## GeSi5N8 (Pm), -1% biaxial strain in the (001) plane
DFT (PBEsol) results
volume: 10.6 Å³/atom

## cubic perovskite BaIrO3
RPBE results
volume: 13.8 Å³/atom
lab value: volume = 13.79 Å³/atom (diffraction)

## wurtzite SZn
DFT (r2SCAN) results
volume: 19.6 Å³/atom
lab value: volume = 19.81 Å³/atom (diffraction)

## tetragonal CuGaO2 (P4mm, tetragonal)
PBE+D3(BJ) results
volume: 12.3 Å³/atom
lab value: CuGaO2 (R-3m): volume = 11.32 Å³/atom (diffraction)

## tetragonal AsIn2Sb (P-4m2, tetragonal), ε_[001] = +3%, uniaxial
MACE-MPA-0 (machine-learned potential) results
volume: 33.1 Å³/atom

## Ru3Ag (Cmmm)
DFT (PBE) results
volume: 14.7 Å³/atom

## trigonal CSi (P3m1, trigonal), biaxial ε∥ = +1.5%, (10-10) plane
PET-OMAD-S (machine-learned potential) results
volume: 10.6 Å³/atom
lab value: unstrained CSi (24-layer polytype, R3m): volume = 10.37 Å³/atom (diffraction)

## B2 RuTi, biaxial ε∥ = -0.8%, (110) plane
DFT (r2SCAN) results
volume: 14.3 Å³/atom
lab value: unstrained RuTi (Pm-3m): volume = 14.42 Å³/atom (diffraction)

## Na2TaNbO6 (P4/mmm), -3% biaxial strain in the (001) plane
DFT (PBE) results
volume: 11.9 Å³/atom

## trigonal Hf2Se6Zr (P-3m1, trigonal)
PBE+D3(BJ) results
volume: 24.3 Å³/atom

## monoclinic Mo5W2 (C2/m, monoclinic), ε_[001] = -1%, uniaxial
EAM (force field) results
volume: 15.7 Å³/atom

## SiSn (R3m), -1.5% uniaxial strain along [11-20]
DFT (PBE) results
volume: 27.7 Å³/atom

## hexagonal B2NP (P-6m2, hexagonal)
rev-vdW-DF2 results
volume: 12.3 Å³/atom

## monoclinic ReS8TaTi2 (P2/m, monoclinic)
r2SCAN+D3(BJ) results
volume: 19.0 Å³/atom

## tetragonal Ni2Si2Y (I4/mmm, tetragonal), biaxial ε∥ = +1.5%, (001) plane
DFT (PBEsol) results
volume: 14.8 Å³/atom
lab value: unstrained Ni2Si2Y (I4/mmm): volume = 14.97 Å³/atom (diffraction)

## NbMoN2 (P-3m1), +1% biaxial strain in the (11-20) plane
DFT (PBE) results
volume: 10.7 Å³/atom

## trigonal Co5CuNi2 (P3m1, trigonal)
EAM (force field) results
volume: 11.2 Å³/atom

## TeCrO6 (Pm)
PET-OMAD-S+D3(BJ) (machine-learned potential) results
volume: 14.4 Å³/atom

## orthorhombic Be3O4Zn (Amm2, orthorhombic), ε_[010] = +2.25%, uniaxial
DFT (PBE) results
volume: 8.8 Å³/atom

## trigonal BiSbTe2 (P3m1, trigonal), ε_[1-100] = +1.2%, uniaxial
DFT (LDA) results
volume: 32.9 Å³/atom

## Cd2Hg3S3Se2 (R3m)
Stillinger-Weber (force field) results
volume: 26.2 Å³/atom

## Zr2TiSiO8 (I-4m2), +1% biaxial strain in the (001) plane
rigid-ion Morse (force field) results
volume: 11.8 Å³/atom

## In2Al3P3As2 (R3m)
GFN1-xTB (tight binding) results
volume: 23.3 Å³/atom

## orthorhombic CoKO2 (Cmme, orthorhombic)
PET-OMat-S+D3(BJ) (machine-learned potential) results
volume: 14.4 Å³/atom
lab value: CoKO2 (P4/nmm): volume = 14.36 Å³/atom (diffraction)

## hexagonal WSi2 (P6222), -1.2% biaxial strain in the (0001) plane
DFT (PBE) results
volume: 13.4 Å³/atom
lab value: unstrained WSi2 (I4/mmm): volume = 13.48 Å³/atom (diffraction)

## D022 Pd3V
PET-OMat-S (machine-learned potential) results
volume: 14.6 Å³/atom
lab value: volume = 14.34 Å³/atom (diffraction)

## tetragonal In8IrLa2 (P4/mmm, tetragonal), biaxial ε∥ = +2.4%, (001) plane
DFT (r2SCAN) results
volume: 26.1 Å³/atom
lab value: unstrained In8IrLa2 (P4/mmm): volume = 24.79 Å³/atom (293 K, diffraction)

## monoclinic CGeSi8Sn6 (Cm, monoclinic), ε_[001] = +2.4%, uniaxial
PET-OMat-S (machine-learned potential) results
volume: 24.5 Å³/atom

## ScGaO3 (Cm)
MACE-MPA-0+D3(BJ) (machine-learned potential) results
volume: 11.4 Å³/atom

## rhombohedral Al3GaO6 (R3, rhombohedral)
MACE-MPA-0+D3(BJ) (machine-learned potential) results
volume: 8.9 Å³/atom

## trigonal S4SnV (P3m1, trigonal)
PBE+D3(BJ) results
volume: 19.9 Å³/atom

## hexagonal SbSn (P6/mmm, hexagonal), P = 3 GPa
DFT (r2SCAN) results
volume: 26.8 Å³/atom
lab value: SbSn (Fm-3m) at ambient pressure: volume = 28.79 Å³/atom (diffraction)